Simulation summary

With optPBE-vdW, we obtain for Co (space group P6/mmm, No. 191) a net magnetization of 1.62 Bohr magnetons per atom. Experiment gives Co (P63/mmc) a saturation moment per atom of 1.72 μB (single crystal, Magnetization curves down to 2.4 K).

Calculations on a Cu substitutional on Zn in ZnCd3S3Se (space group Cm, No. 8) (substituted fraction x = 1/4) with r2SCAN meta-GGA (remark: doubtful: the moment doesn't fit the electron count, so bands are partly filled on this k-mesh) yield a calculated maximum gap around the Fermi energy of 1.158 eV and a calculated HOMO-LUMO energy gap ΔEHL of 0.000 eV.

With DFT (PBEsol), we obtain for La substituting for Sr in Sr2Pd4GeAs3 (space group C222) (1 in 6) a density of states within about 0.4 eV of the Fermi energy of 0.510 states/eV per atom.

With DFT (PBEsol), we obtain for Ni2RhSi3 (space group P4/mmm, No. 123) a volume per atom of 11.6 Å^3/atom.

With r2SCAN+D3(BJ), we obtain for a neutral Mo-on-Ta antisite defect (next to 4 Se and 2 Te) in Mo2Ta2Se7Te (space group Pm, No. 6) (24-atom supercell) an average displacement of first-nearest-neighbor atoms away from the defect site of -0.030 Å and a largest atomic shift in the host crystal of 0.049 Å.

With HSE06 hybrid DFT, we obtain for the (001) facet of PtScMg (space group Pnma, No. 62) (t_film = 16.5 Å) an electron work function of 3.30 eV.

Calculations on the (110) facet of TlHgKTe (space group F-43m, No. 216) (t_film = 11.3 Å) with HSE06 hybrid DFT (remark: doubtful: the cells may differ in a second way, such as a distortion that only some of them made, so their differences needn't come from the stated change) yield a calculated Eg^dir of 1.769 eV.

With HSE06 hybrid DFT, we obtain for the (100) facet of VNb2HfC4 (space group I4/mmm, No. 139) (t_film = 4.4 Å) a calculated band gap Eg of 0.00 eV.

With DFT (PBEsol), we obtain for Sn2Ni8Sb (space group Immm, No. 71) a Debye temperature ΘD from the average sound velocity of 356.3 K.

With DFT (PBEsol), we obtain for a neutral C vacancy defect in TaTi2C2N (space group P-3m1, No. 164) (24-atom supercell) a density of states within about 0.4 eV of the Fermi energy of 0.351 states/eV per atom.

Calculations on InSc4Y2N7 (space group Imm2, No. 44) with HSE06 hybrid DFT yield a calculated maximum gap around the Fermi energy of 1.419 eV and a calculated HOMO-LUMO energy gap ΔEHL of 1.419 eV.

Calculations on ZnCa3 (space group Pnma, No. 62) with r2SCAN meta-GGA yield a unit-cell parameter a of 7.902 Å, a cell length b of 10.13 Å, a lattice parameter c of 6.877 Å, a density of 2.240 g/cm3, a mean nearest-neighbour distance of 3.075 Å and a shortest interatomic distance of 3.041 Å. Experimentally, ZnCa3 (Re3B type, Cmcm) has a density of 2.2 g/cm³ (X-ray density, X-ray diffraction).